GGA-PBEsol gives delta-MoN [P63mc] a magnetization M of 0.00 μ_B/atom.
r2SCAN0 gives double perovskite Ba2EuSbO6 a magnetization M of 0.60 μ_B/atom.
PBE+U predicts that chalcopyrite AgFeSe2 [I-42d] has a magnetization M of 0.78 μ_B/atom.
HSEsol gives CrSb2 [Pnnm] (remark: in its own antiferromagnetic order) a magnetization M of 0.00 μ_B/atom. In the lab, CrSb2 (I4/mcm) shows a saturation moment per atom of 0.4 μB (saturation moment).